r²SCAN gives the (211) surface of LuHO in F-43m a surface energy γ of 1.4 J m⁻².
r2SCAN+rVV10 gives Li₄PbTe₃ in #166 a bulk modulus K of 32 GPa.
r²SCAN gives the (010) surface of Ru₂Al₄Si in #62 a work function of 3.4 eV.
HSE06 predicts that Sr₄Sb₂Se in #122 has a theoretical band gap Eg of 1.7 eV.
r²SCAN gives Sc₃O₄ in #227 a bulk modulus K of 171 GPa.
r2SCAN+rVV10 predicts that K₂Mg₃Te₄ in #6 has a net magnetization of 0.0 μ_B/atom.
r²SCAN predicts that HfCr₆Ge₅As in #6 has a net magnetization of 0.0 μ_B/atom.
r2SCAN+rVV10 gives the (011̄8) surface of Sr₄ONH₂ in #166 a surface energy γ of 0.3 J m⁻².
r2SCAN+U gives Sr₂YFeO₆ in #14 a theoretical band gap Eg of 1.2 eV.
HSE06 gives CaIn₂Se₄ in #66 a theoretical band gap Eg of 2.5 eV.
r2SCAN+U predicts that Na₁₄Cu₇Ti₅Sn₂O₂₈ in #12 has a minimum optical phonon frequency at q = 0 of 93 1/cm.
r²SCAN predicts that Pd6PH2 in Pmma has a volume of 12 Å³/atom.
linear response in r2SCAN predicts that ZrNb₇ in #229 has a λ of 1.90.
LDA predicts that NaLaScTaO6 in Pc has a density of 6.60 g/cm3 and an energy relative to the most stable decomposition products of 0 meV per atom.
HSE06 predicts that Sc₃BiSb₂ in #71 has a Heyd–Scuseria–Ernzerhof (HSE06) bulk modulus B of 69 GPa, a shear modulus (HSE06) of 41 GPa and an E (HSE06) of 102 GPa.
r2SCAN+U gives FeTi₂SbO₈ in #12 a bulk modulus K of 216 GPa.
r2SCAN+rVV10 gives half-Heusler ZrNiGe in F-43m (temperature: 300, grain: 20) a r2SCAN Boltzmann-transport lattice thermal conductivity κl along the best-conducting direction at room temperature of 21.38 W/m-K, an isotopically pure average lattice thermal conductivity at room temperature (r2SCAN, BTE) of 25.43 W/m-K, a relative weight of four-phonon processes in the scattering of heat-conducting phonons at room temperature (r2SCAN Boltzmann transport) of 5.2 %, a cutoff MFP giving half of the total lattice thermal conductivity at room temperature by the BTE with the r2SCAN meta-GGA of 46.7 nm, a κL along a at room temperature (BTE, r2SCAN) of 21.38 W/m-K and a r2SCAN lattice thermal conductivity κL in the b direction at room temperature from the phonon Boltzmann equation of 21.38 W/m-K.
HSE06 with spin-orbit coupling gives SnGeTeS in #160 a uniaxial spin fraction at the CB edge (HSE06) of 65 %, a spin splitting at the bottom of the conduction band with the HSE06 hybrid functional of 47 meV, a HSE06+SOC band gap of 0.46 eV, a proportion of spin along one axis at the top of the valence band (HSE06 functional) of 50 %, a VBM spin splitting (HSE06) of 261 meV and a linear-in-k spin-splitting parameter of the valence band edge from HSE06 of 1.67 eV Å.
r²SCAN predicts that CdZnGa₃As₃S₂ in #8 has an enthalpy of formation of -0.6 eV/atom.
HSE06, on the structure from r2SCAN+U, of the electrons alone, at long wavelengths gives Nb₆V₃O₁₁ in #164 a refraction index of 2.885 and a birefringence magnitude of 0.009.
r2SCAN+rVV10 gives wurtzite cadmium selenide a shear modulus G of 14 GPa and an elastic modulus of 39 GPa. Experiment gives it a shear modulus of 15.3 GPa and a Young's modulus of 50 GPa.
r²SCAN gives BeGaNS in #156 an ε∞ (r2SCAN) of 5.55.
r²SCAN gives Hg₃UO₆ in #148 a theoretical band gap Eg of 1.9 eV.
r2SCAN with the gap of HSE06, with independent particles gives SrSc₂S₄ in #62 a k (film, λ = 193 nm) of 1.60 and a 193 nm refractive index (RI) of the film of 2.22.
HSE06 gives BePt4S5 in I-4m2 (temperature: 300) a BTE-calculated κ_latt in the direction of easiest heat flow at room temperature (DFT-HSE06) of 72.58 W/m-K, a mean phonon thermal conductivity κph at room temperature for isotopically pure material (Boltzmann transport, HSE06) of 60.40 W/m-K, a four-phonon scattering rate normalized to the total rate for heat-carrying phonons at room temperature (BTE at the HSE06 level) of 7.0 %, a phonon MFP at 50% of cumulative κL at room temperature from the HSE06 Boltzmann transport equation of 191.4 nm, a lattice thermal conductivity κa at room temperature (Boltzmann transport, HSE06 hybrid functional) of 72.58 W/m-K and a b-axis lattice thermal conductivity at room temperature (HSE06, phonon BTE) of 72.58 W/m-K.
HSE06 predicts that Pt₇I₈Br₆ in #1 has a theoretical band gap Eg of 0.3 eV.
Boltzmann equation in r2SCAN+rVV10, with Ba's mass set to 173 gives Ba₂Pr₃As₄Br in #166 (temperature: 300, mass of: Ba, mass: 173.0) (remark: without scattering by electrons) a b-axis lattice thermal conductivity at room temperature (BTE, r2SCAN) with the atomic mass of one element changed of 4.24 W/m-K and a phonon thermal conductivity in the c direction at room temperature from the BTE with r2SCAN force constants and one element assigned a different mass of 2.05 W/m-K.
r2SCAN+rVV10 predicts that CdAlSiAs₃ in #8 has a density of 4.64 g/cm3, an energy relative to the most stable decomposition products of 32 meV per atom and a cohesive energy per atom of 3.48 eV/atom.
r²SCAN gives titanium nitride (TiN) in #194 a volume of 10 Å³/atom. When TiN (Fm-3m) is measured, the volume is 9.51 Å³/atom (diffraction).
r²SCAN gives the (301) surface of Ta₂NbB₂ in #127 a work function of 4.1 eV.
r2SCAN+U gives Li2CuO3 in C2/m a volume of 8 Å³/atom.
HSE06 gives Pb2TiO3(TeO3) in R3 a theoretical minimum vertical gap between the valence and conduction bands of 3.90 eV, a theoretical band gap with SOC of 3.57 eV, a density of 7.43 g/cm3 and an energy relative to the most stable decomposition products of 112 meV per atom.